{"compound": "AlMoO3", "space_group": "Cm", "method": "DFT-HSE06", "average volume per atom [Å³/atom]": 10.3}
{"compound": "triclinic Mg₄Zr₁₃O₃₀ (magnesium zirconium oxide)", "space_group": "#2", "method": "DFT-r2SCAN", "average volume per atom [Å³/atom]": 11.7}
{"compound": "Li2Ba3ZrSi2O8(SO4)2", "space_group": "P-3", "method": "DFT-r2SCAN", "average volume per atom [Å³/atom]": 14.6}
{"compound": "CaGeN2", "space_group": "Pna21", "method": "DFT-r2SCAN", "average volume per atom [Å³/atom]": 13.6}
{"compound": "monoclinic Pt₅SbSe₃", "space_group": "#4", "method": "DFT-r2SCAN", "average volume per atom [Å³/atom]": 19.4}
{"compound": "tetragonal Li₂EuHfF₈ (lithium europium hafnium fluoride)", "space_group": "#82", "method": "DFT-r2SCAN", "average volume per atom [Å³/atom]": 12.1}
{"compound": "hexagonal CsHf₃Bi₄As (cesium hafnium bismuth arsenide)", "space_group": "#191", "method": "DFT-r2SCAN", "average volume per atom [Å³/atom]": 32.8}
{"compound": "cubic Sr₃MgO (strontium magnesium oxide)", "space_group": "#221", "method": "r2SCAN+rVV10", "average volume per atom [Å³/atom]": 29.5}
{"compound": "chalcopyrite AgInTe₂", "method": "DFT-r2SCAN", "average volume per atom [Å³/atom]": 34.1, "lab value": "volume = 33.02 Å³/atom (diffraction)"}
{"compound": "cubic CaFe₃Ti₄O₁₂ (calcium iron titanium oxide)", "space_group": "#204", "method": "r2SCAN+U", "average volume per atom [Å³/atom]": 10.5}
{"compound": "hexagonal Re₆RuC (rhenium ruthenium carbide)", "space_group": "#187", "method": "DFT-r2SCAN", "average volume per atom [Å³/atom]": 13.4}
{"compound": "orthorhombic intermetallic Ba₂Ag₇", "space_group": "#63", "method": "r2SCAN+rVV10", "average volume per atom [Å³/atom]": 23.0}
{"compound": "monoclinic K₅AlO₄ (potassium aluminum oxide)", "space_group": "#14", "method": "DFT-r2SCAN", "average volume per atom [Å³/atom]": 18.7}
{"compound": "cubic HfRh₃B (hafnium rhodium boride)", "space_group": "#221", "method": "DFT-r2SCAN", "average volume per atom [Å³/atom]": 13.8}
{"compound": "tetragonal TlAgS₂ (thallium silver sulfide)", "space_group": "#122", "method": "r2SCAN+rVV10", "average volume per atom [Å³/atom]": 25.3}
{"compound": "monoclinic BaSr₃Eu₂Mg₂Si₄O₁₆", "space_group": "#13", "method": "DFT-r2SCAN", "average volume per atom [Å³/atom]": 12.9}
{"compound": "Ga3AlO6", "space_group": "R-3", "method": "DFT-r2SCAN", "average volume per atom [Å³/atom]": 9.4}
{"compound": "rhombohedral MnSc₄Zr₃N₈ (manganese scandium zirconium nitride)", "space_group": "#166", "method": "DFT-r2SCAN", "average volume per atom [Å³/atom]": 11.6}
{"compound": "K3V4O10(BO3)", "space_group": "P3", "method": "HSEsol", "average volume per atom [Å³/atom]": 14.6}
{"compound": "Zn2SiO4", "space_group": "I-42d", "method": "DFT-r2SCAN", "average volume per atom [Å³/atom]": 11.3, "lab value": "Zn2SiO4 (R-3): volume = 12.52 Å³/atom (diffraction)"}
{"compound": "tetragonal CoFeVO₄ (cobalt iron vanadium oxide)", "space_group": "#76", "method": "r2SCAN+U", "average volume per atom [Å³/atom]": 10.6}
{"compound": "monoclinic Sr₃WO₆ (strontium tungsten oxide)", "space_group": "#15", "method": "r2SCAN+U", "average volume per atom [Å³/atom]": 14.4}
{"compound": "Hf4SeS3", "space_group": "P-6m2", "method": "DFT-r2SCAN", "average volume per atom [Å³/atom]": 17.7}
{"compound": "orthorhombic Ge₃AsO₈", "space_group": "#71", "method": "DFT-r2SCAN", "average volume per atom [Å³/atom]": 9.8}